Simulation summary

Ga3Al3P4As2 [Pmm2] was studied in DFT (r2SCAN), where its theoretical density equals 3.685 g/cc, its average distance from each atom to its closest neighbor equals 2.380 angstrom, its a equals 3.913 angstrom, its b lattice parameter equals 11.74 angstrom, its c equals 5.530 angstrom and its average distance from the As site to its 4 nearest neighbors equals 2.442 angstrom.
MgYPdAu [F-43m] was studied in WC, where its DOS within ~0.2 eV of E_F equals 0.582 states/eV per atom and its mean Fermi velocity ⟨v_F⟩ equals 6.674 10⁵ m/s.
Within DFT (r2SCAN), Ba3Bi2 [P-3m1] is found to have a lowest zone-center optical phonon frequency (negative if imaginary) of 49.51 cm-1.
Zn5S2SeTe2 [I-4m2] was studied in DFT-PBEsol (remark: doubtful), where its mean clamped-ion dielectric constant equals 7.747, its κ_l,avg (300 K) equals 8.782 W/m·K, its phonon thermal conductivity perpendicular to the c-axis at 300 K equals 10.26 W/m·K, its average κ_L at 300 K (isotopically pure) equals 9.069 W/m·K and its long-wavelength index of refraction (isotropic average) equals 2.783.
Within rSCAN, Ti2WRh [P4/mmm] is found to have an average volume per atom of 15.2 Å3/atom.
Within DFT (LDA), CsCl-type PdAl (biaxial ε_∥ = -1.2%, (001) plane) (remark: doubtful: the k-mesh, or the interpolation on it, may be too coarse) is found to have a lowest zone-center optical phonon frequency (negative if imaginary) of 243.2 cm-1.
Within SevenNet-0 (machine-learned potential), SrSnCl6 [Fm-3m] (remark: without LO-TO splitting) is found to have a highest-frequency Γ mode without LO–TO splitting of 290 cm-1.
orthorhombic chromium monoboride was studied in SCAN+rVV10, where its average volume per atom equals 8.2 Å3/atom. When it is measured, the volume is 8.50 Å³/atom (diffraction).
Within mBEEF, Ta2Ru3Al [P4/mmm] is found to have an E_f of -0.64 eV atom⁻¹.
Within MS1, Hf2Rh [P-3m1] is found to have an E_f of -0.47 eV atom⁻¹. Experimentally, Hf2Rh (Fd-3m) has a formation enthalpy of -201 kJ/mol (give or take 0.016).
Ba3GeS5 [P-43m] was studied in DFT (r2SCAN), where its average volume per atom equals 32.3 Å3/atom. When Ba3GeS5 (Pnma) is measured, the volume is 27.49 Å³/atom (296 K, diffraction).
Within hybrid DFT (HSE06), Tl4H2SeSBr2 [Pm] is found to have a calculated band-gap energy of 2.34 eV.
Within PET-OMAD-S (machine-learned potential), NiAuIn4 [P4/mmm] is found to have an elastic-constant Debye temperature T_D of 215.3 K.
Within vdW-DF-C09, BaCaAu2As2 [C2/m] is found to have a calculated band-gap energy of 0.00 eV.
WPtNi2 [I-4m2] was studied in DFT-PBEsol, where its bulk modulus B_0 equals 292 GPa.
TiTa3Nb2N6 [R32] was studied in HSE03, where its calculated band-gap energy equals 0.00 eV.
Within DFT (r2SCAN), NaLiCoSnO4 [P2/m] is found to have an E_f of -1.72 eV atom⁻¹.
Within LDA (VWN), CsRbHCl [R3m] is found to have an effective mass of electrons of 0.48 mₑ.
VH (vanadium monohydride) [Cccm] was studied in DFT (r2SCAN), where its bulk modulus B_0 equals 195 GPa.
PtAgC4N4 [Cmcm] was studied in rVV10, where its average volume per atom equals 18.4 Å3/atom.
Hf2Mn3Ir [R-3m] (biaxial ε_∥ = -2%, (11-20) plane) was studied in optPBE-vdW (remark: not the ground state; doubtful), where its average volume per atom equals 14.8 Å3/atom.
Within SOGGA, Ag9Li [P4/mmm] is found to have an E_f of -0.03 eV atom⁻¹.
Lu2SSe2 [Immm] was studied in mTASK, where its direction-averaged hole mass m_h (harmonic mean) equals 0.437 mₑ.
Tl4SbBi3 [P-43m] was studied in rSCAN, where its DOS within ~0.2 eV of E_F equals 0.162 states/eV per atom.